{"compound": "rock-salt MnO", "observed": "formation enthalpy -1.996 eV/atom (powder, tabulated thermochemical value)", "method": "r²SCAN+U", "energy of formation [eV/atom]": -1.96}
{"compound": "CsKV2F6", "space_group": "#194", "method": "r²SCAN+U", "energy of formation [eV/atom]": -3.02}
{"compound": "BaZrSiO5", "space_group": "#15", "method": "r²SCAN", "energy of formation [eV/atom]": -3.38}
{"compound": "Y2OCl4", "space_group": "P21/m", "method": "r²SCAN+rVV10", "net moment [μB/atom]": 0.00}
{"compound": "FeCoSi", "space_group": "#62", "system": "double counting: fixed, kelvin: 600", "method": "PBEsol+DMFT at 600 K with a fixed double counting, paramagnetic", "paramagnet's gap by DMFT [eV]": 0.0, "mass enhancement by DMFT": 2.6, "electronic heat capacity coefficient γ by DMFT, per formula unit [mJ/(mol K²)]": 34.8, "paramagnet's largest lasting local moment along one axis by DMFT [μB]": 1.3, "largest instantaneous local moment along one axis by DMFT [μB]": 2.07}
{"compound": "Ba2BiFeO6", "space_group": "Fm-3m", "method": "r²SCAN+U", "energy of formation [eV/atom]": -2.18}
{"compound": "Ba2AuGe3", "space_group": "#69", "method": "r²SCAN", "net moment [μB/atom]": 0.00}
{"compound": "LaCu3Fe4O12", "space_group": "Im-3", "observed": "volume 10.25 Å³/atom (300 K, diffraction)", "method": "PBE+U", "volume [Å³/atom]": 10.6}
{"compound": "Hf3Mn2", "space_group": "I4/mmm", "method": "r²SCAN", "theoretical band gap [eV]": 0.00}
{"compound": "La2TaSbO8", "space_group": "P2", "method": "a fit to the RPA's screening (on r²SCAN's bands)", "inverse range of the screening [Å⁻¹]": 1.41}
{"compound": "CsMn2NS", "space_group": "I4mm", "method": "r²SCAN+rVV10", "density [g/cm³]": 4.82, "energy above competing phases [meV/atom]": 168, "cohesive energy [eV/atom]": 3.95}
{"compound": "CaPt2Pb", "space_group": "#194", "method": "r²SCAN+rVV10", "volume [Å³/atom]": 20.9}
{"compound": "Na2PdI4", "space_group": "#11", "system": "no spin", "method": "r²SCAN+rVV10", "volume [Å³/atom]": 36.3}
{"compound": "Pb3W2Tc2O13", "space_group": "Fmm2", "method": "r²SCAN+U", "density [g/cm³]": 9.06, "energy above competing phases [meV/atom]": 110, "states at Fermi level [per eV per atom]": 0.09}
{"compound": "CsNp2O7", "space_group": "#123", "method": "the learned potential PET-OMATPES, at its own relaxed structure and not DFT's", "volume in a learned potential, at its own relaxed structure [Å³ per atom]": 18.21, "formation energy in a learned potential, at its own relaxed structures [eV per atom]": -2.727, "energy above rivals in a learned potential, at its own relaxed structures [meV per atom]": 55}
{"compound": "Ba3PbHf2O9", "space_group": "P-3c1", "system": "no spin", "method": "r²SCANh", "theoretical band gap [eV]": 4.45}